Calculated properties

Within SCAN, CdMg4O5 [I-4m2] (-1.6% biaxial strain in the (001) plane) (remark: doubtful) is found to have a direction-averaged hole mass mh (harmonic mean) of 1.583 m₀.

Within PET-OMat-S (machine-learned potential), lithium copper iodide (Li2CuI3) [P-3m1] is found to have an enthalpy of formation of -0.86 eV atom⁻¹.

Y5Fe5In intermetallic [Cmcm] was studied in PBE, where its net spin moment equals 0.21 Bohr magnetons per atom.

rock-salt ZrN [Fm-3m] (+1% biaxial strain in the (001) plane) was studied in PBE, where its lowest q = 0 optical phonon frequency ν_opt (minus sign if imaginary) equals 449.3 cm⁻¹.

Within PBEsol, Pb3CdSSe3 [R3m] (+1% biaxial strain in the (0001) plane) is found to have a cell parameter a of 4.244 Å, a c of 40.53 Å, a mass density of 7.904 g/cc, a mean NN distance of 2.940 Å, a shortest bond length from Cd to its first coordination sphere of 2.861 Å and a maximum first-shell Cd–neighbour separation r_max of 2.861 Å.

SnSiGe2 [P3m1] was studied in GFN1-xTB (tight binding), where its average volume per atom equals 25.3 Å3/atom.

Within PBE, Li2AgBi [Cmcm] is found to have a bulk modulus B0 of 30 GPa.

ordered Ga0.8Al0.2N [I-4m2] (-0.75% biaxial strain in the (100) plane) was studied in GFN1-xTB (tight binding), where its average volume per atom equals 12.7 Å3/atom.

scandium copper aluminum oxide (ScCu2AlO4) [P-3m1] (on the lattice of ScCu2GaO4) was studied in PBEsol, where its mean NN distance equals 1.896 Å and its mean bond length between the Al site and its 6 nearest neighbours equals 2.005 Å.

sphalerite-type cadmium telluride (+1.2% uniaxial strain along [001]) was studied in B3LYP+D3(BJ), where its calculated bandgap equals 1.86 eV. In experiments on unstrained CdTe (zincblende, F-43m), the band gap is 1.4 eV.

Within PBE, cesium palladium carbide (Cs2PdC2) [P-3m1] (at 2 GPa) is found to have an average volume per atom of 28.0 Å3/atom. When Cs2PdC2 (P-3m1) at ambient pressure is measured, the volume is 29.02 Å³/atom (diffraction).

Ba2HgCuO4 [P4/mmm] (+2.4% biaxial strain in the (100) plane) was studied in PBEsol (remark: doubtful), where its E(ε) − E(0) equals 7.701 meV atom⁻¹.